Computed values

ordered Cd0.8Zn0.2Se0.2Te0.8 in Cm, #8 | MS-PBEl | hole mass (harmonic mean over directions): 0.193 m_e
BaAg2GeSe3S in Cm, +1.5% biaxial strain in the (010) plane | PET-MAD-S 1.6 (machine-learned potential) | volume: 26.6 Å³ per atom
V2MoGe2 in P4/mbm | HSE06 hybrid DFT | formation energy: -0.20 eV per atom
CaNbNO2 in I4/mcm | PET-OMat-S (machine-learned potential) | lowest optical phonon at the zone centre (negative if imaginary): -300.4 cm⁻¹
Ir8Ag in I4/mmm, #139 | MVS | density of states within about 0.2 eV of the Fermi level: 0.989 states/eV per atom
Au2CdGeSe2Te2 in Fmm2, #42 | PET-OMAD-S (machine-learned potential) | lowest optical phonon at the zone centre (negative if imaginary): 16.80 cm⁻¹
bcc nickel | CHGNet 0.3.0 (machine-learned potential) | volume: 10.8 Å³ per atom; vs lab value: Ni (Fm-3m): volume 10.94 Å³/atom (293 K, diffraction)
Hf3Zr2TaN6 in P3m1, #156 | HISS | volume: 11.4 Å³ per atom
chalcopyrite CuInSe2 in I-42d, +3.6% shear strain between [001] and [100] | r2SCAN meta-GGA | energy relative to the unstrained cell: 3.304 meV/atom | shear stress: 1.196 GPa
Pb4SiC3 in P-6m2 | HSE06 hybrid DFT | calculated band gap: 0.00 eV
W5Ta in P4/mmm, #123, -2% isotropic strain within the (001) plane | r2SCAN meta-GGA | density of states within about 0.2 eV of the Fermi level: 0.362 states/eV per atom | energy relative to the unstrained cell: 22.77 meV/atom | mean in-plane stress, positive in tension: -11.63 GPa
YFe2Ge2 in I4/mmm, on the lattice of YPt2Ge2 | vdW-DF-cx | magnetic moment: 0.69 μB per atom